DFT results

P₂WO₈ (space group C2/m), Si-on-P substitution (site 2 of 2), 1 in 8 / r2SCAN+rVV10 / substitutional energy 0.33 eV
Ag₂CuAl (space group P4mm) / r2SCAN / DOS near EF (about ±0.4 eV) 0.243 states/eV per atom
Ca₅Ga (space group P4/mmm), (110)-oriented surface, 5.3 Å film / r2SCAN / work function φ 2.78 eV
CaMo₆Se₈ (space group R-3), I-on-Se substitution (next to 1 Ca and 3 Mo), 1 in 16 / BLYP (remark: doubtful: it includes the strain energy of another functional's geometry) / substitutional energy 0.94 eV
MnCo2Pb (space group Fm-3m) / PBEsol / volume per atom 13.5 Å³/atom
SnGeSeTe (space group R3m), (010)-oriented surface, 8.3 Å film / HISS / calculated minimum direct band gap 1.260 eV
MgGa₆Al (space group P4/mmm), neutral Al vacancy, 32-atom cell, from the pure elements / PET-OMat-S (machine-learned potential) / E_form 0.09 eV
Y7Pt3 (space group P63mc), neutral H interstitial, 40-atom cell / r2SCAN (remark: doubtful: the cells may differ in a second way, such as a distortion that only some of them made, so their differences needn't come from the stated change) / DOS near EF (about ±0.4 eV) 1.158 states/eV per atom
half-Heusler MgPdSb, (110)-oriented surface, 19.9 Å film / HISS (remark: doubtful: it includes the strain energy of another functional's geometry) / surface formation energy 0.96 J m-2
LaY3Au2 (space group P4/mmm) / PBEsol / DOS near EF (about ±0.4 eV) 1.025 states/eV per atom / Voigt–Reuss–Hill shear modulus 27.97 GPa / Hill Young's modulus EH 71.64 GPa / c11 97.45 GPa / c12 42.08 GPa / c13 38.64 GPa
La2Rh4AgAs3 (space group P-4m2), neutral Ag-on-La antisite, 30-atom cell / r2SCAN+SOC / DOS near EF (about ±0.4 eV) 0.512 states/eV per atom
TiTaMoAl (space group P4mm), Nb-on-Ta substitution, 1 in 8 / HISS / DOS near EF (about ±0.4 eV) 0.358 states/eV per atom
AgBi₂Se₃Cl (space group P2₁/m), (010)-oriented surface, 8.2 Å film / r2SCAN / EA 4.24 eV
Sc4RhPt2Pd (space group R-3m), neutral Sc vacancy (next to 3 Pd, 4 Pt and 1 Rh), 32-atom cell, from the pure elements / PBEsol / E_form 2.85 eV
ilmenite-type lithium niobate (space group R-3) / PBEsol / volume per atom 11.0 Å³/atom [measured: volume 11.26 Å³/atom (diffraction)]
MgZn₇O₈ (space group C2), neutral Zn vacancy (site 1 of 4), 32-atom cell / r2SCAN / total magnetization of the cell 1.998 μ_B / maximum atom-resolved spin moment 0.346 μ_B